Computed values

- Pb2Ti3O8 (space group No. 12), O-site Cl, most favourable growth environment for this defect, position 4i, (x, y, z) = (0.4, 0, 0.54): r²SCAN+rVV10 with HSE06 band edges (remark: further charges may be stable) defect formation energy at the valence band maximum (q = +1) -0.79 eV
- In2Ti2O7 (space group No. 12), Ti-site Al, optimal growth conditions for forming the defect: r²SCAN with HSE06 band edges formation energy (EF = Eg/2) 0.72 eV
- tetragonal cadmium diphosphide, conduction electrons: HSE06 + spin-orbit coupling Seebeck coefficient (1e+18 cm⁻³ doping, 600 K) -603 uV/K, Seebeck coefficient (1e+19 cm⁻³ doping, 600 K) -406 uV/K, Seebeck coefficient (1e+20 cm⁻³ doping, 600 K) -213 uV/K, Seebeck coefficient (1e+21 cm⁻³ doping, 600 K) -75 uV/K
- CsKAuF6 (space group No. 8), 197Au Mössbauer spectroscopy: r²SCAN Mössbauer quadrupole splitting of gold -2.67 mm/s, Au-site Vzz -25.2 ×10²¹ V/m², Au quadrupolar asymmetry parameter ηQ 0.08
- HgCrF6 (space group No. 2): r²SCAN+U average volume per atom 13.6 Å³/atom; vs measured: HgCrF6 (R-3): volume = 13.54 Å³/atom (diffraction)
- MnGe2 (space group C2/m): r²SCAN + spin-orbit coupling orbital moment μL of Mn with magnetisation parallel to [103] 0.016 Bohr magnetons, orbital magnetic moment of manganese with spins along the b axis 0.018 Bohr magnetons
- inverse spinel Zn2SnO4 (space group Imma), Sb on Sn's site, in the growth that favours it most: r²SCAN with HSE06 band edges defect formation energy at the valence band maximum (q = 0) 0.52 eV
- BaSr3Ni (space group No. 31): r²SCAN+rVV10 unsigned quadrupole coupling constant (QCC) of Ni 9.61 MHz, highest Ni NQR frequency 4.81 MHz
- CdMnIn2Cl6 (space group No. 148): r²SCAN + spin-orbit coupling orbital moment per Mn atom for M ∥ [0.96 1 0] 0.004 Bohr magnetons, orbital moment per Mn atom for M ∥ [1 −0.87 −0.54] 0.004 Bohr magnetons
- Hf2(CN2)N2 (space group No. 164), interstitial Cu, optimal growth conditions for forming the defect: r²SCAN with HSE06 band edges defect formation energy at the valence band maximum (q = +3) 0.96 eV, defect formation energy at the valence band maximum (q = +2) 1.17 eV, defect formation energy at the valence band maximum (q = +1) 1.01 eV
- La2IrPt3Al4 (space group No. 115): r²SCAN unsigned quadrupole coupling constant (QCC) of Ir 156 MHz, highest Ir NQR frequency 78.1 MHz
- La3InGe (space group No. 69): r²SCAN In-site Vzz 4.55 ×10²¹ V/m², In quadrupolar asymmetry parameter ηQ 0.02, unsigned quadrupole coupling constant (QCC) of In 84.9 MHz, highest In NQR frequency 14.2 MHz, Ge-site Vzz 8.91 ×10²¹ V/m², Ge quadrupolar asymmetry parameter ηQ 0.20
- YBi(PO4)2 (space group No. 119), Bi-site Sn, optimal growth conditions for forming the defect: r²SCAN with HSE06 band edges (remark: further charges may be stable) formation energy (EF = Eg/2) 0.88 eV
- K2PtTe2 (space group No. 71): HSE06 + spin-orbit coupling intrinsic S at T = 600 K (DOS scattering model) -266 uV/K, intrinsic S at T = 900 K (DOS scattering model) -351 uV/K
- BaCaSnSb2 (space group No. 36): r²SCAN+rVV10 rms atomic displacement of barium per Cartesian direction at 298 K 0.123 angstrom, rms atomic displacement of calcium per Cartesian direction at 298 K 0.166 angstrom, rms atomic displacement of tin per Cartesian direction at 298 K 0.140 angstrom, rms atomic displacement of antimony per Cartesian direction at 298 K 0.137 angstrom
- PtCuAl4 (space group P4/mmm): r²SCAN Pt-site Vzz -4.03 ×10²¹ V/m², Pt quadrupolar asymmetry parameter ηQ 0.00
- ordered BeTe0.6Se0.4 (space group No. 119): r²SCAN + spin-orbit coupling electrical conductivity per relaxation time σ/τ of the undoped material at 900 K 1.2e-05 ×10¹⁸ per Ω m s
- Cr5Mn4 (space group No. 139): r²SCAN + spin-orbit coupling orbital magnetic moment of manganese with spins along c 0.008 Bohr magnetons, m_orb(Mn) for M ∥ a 0.007 Bohr magnetons
- Cu2HgSnTe2S2 (space group No. 42): r²SCAN+rVV10 rms atomic displacement of copper per Cartesian direction at 298 K 0.148 angstrom, rms atomic displacement of mercury per Cartesian direction at 298 K 0.169 angstrom, rms atomic displacement of tin per Cartesian direction at 298 K 0.111 angstrom, rms atomic displacement of tellurium per Cartesian direction at 298 K 0.120 angstrom, rms atomic displacement of sulfur per Cartesian direction at 298 K 0.118 angstrom
- BiMnS2Cl (space group No. 62): r²SCAN √⟨u_a²⟩ of Bi at 298 K 0.110 angstrom, root-mean-square displacement of bismuth atoms along b at 298 K 0.101 angstrom, root-mean-square displacement of bismuth along the c axis at 298 K 0.118 angstrom, √⟨u_a²⟩ of Mn at 298 K 0.109 angstrom, root-mean-square displacement of manganese atoms along b at 298 K 0.119 angstrom, root-mean-square displacement of manganese along the c axis at 298 K 0.119 angstrom
- Rb3AuCl6 (space group P21/c), 197Au Mössbauer spectrum: r²SCAN+rVV10 Mössbauer quadrupole splitting of gold -0.41 mm/s, Au-site Vzz -3.86 ×10²¹ V/m², Au quadrupolar asymmetry parameter ηQ 0.25
- rock-salt lithium bromide (space group No. 225): LAK Γ-point TO mode frequency 126 1/cm; vs measured: zone-centre TO phonon = 170.9 cm⁻¹ (300 K)
- SrSbO2F (space group P21/m): r²SCAN √⟨u_a²⟩ of O at 298 K 0.156 angstrom, root-mean-square displacement of oxygen atoms along b at 298 K 0.090 angstrom, root-mean-square displacement of oxygen along the c axis at 298 K 0.111 angstrom, √⟨u_a²⟩ of F at 298 K 0.117 angstrom, root-mean-square displacement of fluorine atoms along b at 298 K 0.112 angstrom, root-mean-square displacement of fluorine along the c axis at 298 K 0.136 angstrom
- NaCeCu2Cl8 (space group P-1): r²SCAN+U shifted to the HSE06 gap α_direct at λ = 589 nm 12 per μm
- Sr3Co(CN)3 (space group No. 176), evaluated at temperature T = 300 K: r²SCAN κ_lat (a axis) 2.1 W m-1 K-1, lattice thermal conductivity along [010] 2.1 W m-1 K-1, lattice thermal conductivity κl in the c direction 4.3 W m-1 K-1
- Cd2SnSiAs4 (space group No. 121), conduction electrons: HSE06 + spin-orbit coupling Seebeck coefficient (1e+18 cm⁻³ doping, 300 K) -105 uV/K, Seebeck coefficient (1e+19 cm⁻³ doping, 300 K) -85 uV/K, Seebeck coefficient (1e+20 cm⁻³ doping, 300 K) -47 uV/K
- aluminium trifluoride (space group No. 63), Al-site Ho, 8d site (0.25, 0.25, 0), growth conditions most favorable to the defect: r²SCAN with HSE06 band edges defect formation energy at the valence band maximum (q = +1) -0.36 eV, defect formation energy at the valence band maximum (q = 0) 1.71 eV
- Zn3InGaO6 (space group No. 160), In-site Mg, optimal growth conditions for forming the defect: r²SCAN with HSE06 band edges (remark: further charges may be stable) formation energy (EF = Eg/2) 1.28 eV
- Bi6MgO8(SO4)2 (space group No. 5), Bi-site Gd, 4c site (0.02, 0, 0.69), most favorable growth conditions for this defect: r²SCAN with HSE06 band edges (remark: further charges may be stable) formation energy (EF = Eg/2) 0.33 eV
- Nb (110) [Im-3m]/GeSb2Te4 (0001) [R-3m] interface: r²SCAN+rVV10 with HSE06 band edges (remark: this method failed a lab check: a barrier's change between two metals on one substrate) ΦBn 0.00 eV, ΦBp 0.12 eV
- CaCoSi4O10 (space group Ccce), at 300 K: r²SCAN+U a-axis κph within one 100 nm crystallite 2.2 W m-1 K-1, κL along b in a single 100 nm grain 2.2 W m-1 K-1, single-grain lattice thermal conductivity κl (c axis, 100 nm grain) 0.99 W m-1 K-1
- Sr2CoAuN (space group P4/mmm): r²SCAN AFM–PM transition temperature TN 289 K, magnetic transition temperature from mean-field theory (MFT) 878 K, magnon energy bandwidth 527 meV, maximum spin wave speed c_max 270 km/s